Crystal, Symmetry, Case, observed, Theory, Average volume per atom [Å³ per atom]
B2 CoFe, Pm-3m, -2% biaxial strain in the (001) plane, unstrained CoFe (Pm-3m): volume = 11.66 Å³/atom (diffraction), PBE, 11.3